{"compound": "Al5CoFe4", "space_group": "P4/mmm, #123", "method": "r²SCAN", "max. atomic moment [μB]": 2.47, "J_s [T]": 0.00, "absolute DOS spin polarization at E_F [%]": 0.00, "energy of the lowest non-ferromagnetic order relative to the ferromagnetic state [meV per magnetic atom]": -59.5}
{"compound": "CoSiTi", "space_group": "Pnma, #62", "method": "r²SCAN", "max. atomic moment [μB]": 0.67, "J_s [T]": 0.25, "absolute DOS spin polarization at E_F [%]": 16, "energy of the lowest non-ferromagnetic order relative to the ferromagnetic state [meV per magnetic atom]": 14}
{"compound": "In2SnTe", "space_group": "I-42d, #122", "method": "HSE", "atomic volume [Å³ per atom]": 37}
{"compound": "IrZr3", "space_group": "I-42m, #121", "method": "r²SCAN", "E_form [eV/atom]": -0.6}
{"compound": "(10-10) Fe8GaTa3 surface", "space_group": "P3m1, #156", "method": "r²SCAN", "surface energy [J/m²]": 2.6}
{"compound": "Ta5NiRu6", "space_group": "Immm", "system": "(011) surface, no spin", "method": "r²SCAN", "surface energy [J/m²]": 2.6}
{"compound": "Mn5SiB2", "space_group": "I4/mcm", "system": "u: 6.7, double counting: fixed, bands: r2scan, kelvin: 600", "method": "r²SCAN+DMFT at 600 K with U = 6.7 eV and a fixed double counting", "percentage of magnetic-ion-derived states at the poorer edge of the DMFT gap E_g, reported as 0 if E_g is zero or set by a wide band [%]": 0.00}
{"compound": "FeO10P2Ti2", "space_group": "P2_1/c, #14", "method": "r²SCAN+U", "atomic volume [Å³ per atom]": 12}
{"compound": "F2O9Pb2Ti4", "space_group": "C2/m, #12", "method": "r²SCAN+rVV10", "E_form [eV/atom]": -3.0}
{"compound": "BeIn2S4", "space_group": "I-42m", "method": "AFQMC on cohesion (against r²SCAN)", "AFQMC correction to the cohesive energy [eV/atom]": 0.09}
{"compound": "Bi4Na2O7", "space_group": "C2/c, #15", "method": "r²SCAN", "elastic shear modulus [GPa]": 12, "elastic modulus [GPa]": 28}
{"compound": "LaMg2H7", "space_group": "P41212", "method": "the RPA on a reaction (on r²SCAN's orbitals)", "RPA mean reaction energy for full H2 release [eV per molecule]": 1.02}
{"compound": "CuFe2O12V3", "space_group": "P-1, #2", "method": "r²SCAN+U", "mass density [g/cm³]": 3.73, "energy above the convex hull of competing phases [meV/atom]": 31}
{"compound": "B6Ca7HfO18", "space_group": "R-3, #148", "method": "r²SCAN", "elastic shear modulus [GPa]": 36, "elastic modulus [GPa]": 97}
{"compound": "Ge4Ni3Sc2", "space_group": "Cmce, #64", "method": "r²SCAN", "elastic shear modulus [GPa]": 64, "elastic modulus [GPa]": 165}
{"compound": "Sr3Sc4O9", "space_group": "R3", "method": "r²SCAN", "theoretical VBM–CBM gap [eV]": 4.1}
{"compound": "cesium tetrathioarsenate (Cs3AsS4)", "space_group": "I-43m, #217", "method": "r²SCAN", "mass density [g/cm³]": 3.39, "energy above the convex hull of competing phases [meV/atom]": 70, "E_coh [eV/atom]": 3.11}
{"compound": "(11-20) Ba3Bi2O9Te surface", "space_group": "P-3c1, #165", "method": "r²SCAN", "surface energy [J/m²]": 0.8}
{"compound": "Zr5Sn3Si", "space_group": "P63/mcm", "system": "(21-30) surface", "method": "r²SCAN", "electron work function [eV]": 4.1}
{"compound": "FeGa2Mn", "space_group": "P4/mmm, #123", "method": "PBEsol+DMFT at 600 K with a fixed double counting, paramagnetic", "PM-state E_gap (DMFT) [eV]": 0.0, "largest single-axis instantaneous local moment from dynamical mean-field theory [μB]": 3.17, "largest persistent on-site moment along one axis in the paramagnetic DMFT solution [μB]": 2.84}
{"compound": "AgGaO8Se2", "space_group": "R-3, #148", "method": "r²SCAN+rVV10", "theoretical E_g (direct) [eV]": 2.50}
{"compound": "natisite-type lithium vanadyl silicate", "measured": "volume 9.98 Å³/atom (293 K, diffraction)", "method": "r²SCAN+U", "atomic volume [Å³ per atom]": 10}
{"compound": "sodium magnesium hydride (NaMgH3)", "space_group": "Pnma, #62", "system": "(001)-oriented surface", "method": "r²SCAN", "surface energy [J/m²]": 0.6}
{"compound": "InAlO3", "space_group": "R3c", "method": "the RPA on the volume (on r²SCAN's orbitals)", "equilibrium volume V_0 within the random phase approximation (RPA) [Å³ per atom]": 10.22}
{"compound": "MnO4V", "space_group": "Cmcm, #63", "method": "r²SCAN+U", "E_form [eV/atom]": -2.2}
{"compound": "As2Ba", "space_group": "Pc, #7", "method": "r²SCAN+rVV10", "E_form [eV/atom]": -1.0}
{"compound": "(0001) K3O6Sb2Y surface", "space_group": "P-3m1, #164", "method": "r²SCAN", "remark": "may be polar", "surface energy [J/m²]": 0.6}
{"compound": "magnesium metagermanate ilmenite", "measured": "bulk modulus 195 GPa (ilmenite, powder, isothermal, diamond anvil cell XRD)", "method": "r²SCAN", "B_0 [GPa]": 188}
{"compound": "W2Zr", "space_group": "Fd-3m, #227", "measured": "volume 18.40 Å³/atom (diffraction)", "method": "r²SCAN", "atomic volume [Å³ per atom]": 19}
{"compound": "TaMn2Pt9", "space_group": "P4/mmm", "system": "(111) surface", "method": "r²SCAN", "surface energy [J/m²]": 2.2}
{"compound": "BaN10Si7", "space_group": "Pc, #7", "method": "HSE", "theoretical VBM–CBM gap [eV]": 5.3}
{"compound": "O′3-Na3Ni2O6Sb", "method": "r²SCAN+U", "theoretical VBM–CBM gap [eV]": 3.1}